First-principles data

formula; symmetry; system; method; remark; ionisation energy [eV]; expt.
nickel hexathiohypodiphosphate; C2/m; atomically thin sheet, layer number N = 1; r²SCAN+rVV10; not the ground state; 5.7; NiPS3 (C2/m): ionisation energy 6.2 eV (UV photoelectron spectroscopy)
YSc₄N₅(110) slab; I4/m; 15.3 Å thick film; PBEsol; -; 3.9; -
SnBiSbS₄; R3m; atomically thin sheet, 2-layer; r²SCAN+rVV10; doubtful; 6.0; -
boric oxide; R3̄c; atomically thin sheet, 2-layer; r2SCAN; -; 7.6; -
indium monoantimonide; -; slab model of the (110) surface, thickness ~9 Å, As replacing the outermost Sb atoms; PBEsol; -; 4.8; -
Zr₂Pt₂SeS₇; -; atomically thin sheet; HSE06@PBE; doubtful; 6.7; -
LaSi2TaO8; I-4m2; (100) surface, 10.3 Å film; PBE0@PBE; -; 8.6; -
In₆Te₂Se₃S; Cm; atomically thin sheet, 2-layer; r²SCAN+D3(BJ); -; 5.7; -
ordered Zr₀.₅Hf₀.₅O₂(010) slab; Pmmn; 5.3 Å thick film; r2SCAN; -; 4.9; -
Ge₅Si(100) slab; Imm2; slab thickness 6.1 Å, H-passivated; PBE; -; 4.7; -
bismuth tellurium iodide; P6₃mc; atomically thin sheet, layer number N = 1; PBEsol+D3; doubtful; 5.5; -
ordered Hf₀.₅Ti₀.₅S₂(010) slab; Pc; 18.6 Å thick film; r2SCAN; -; 6.2; -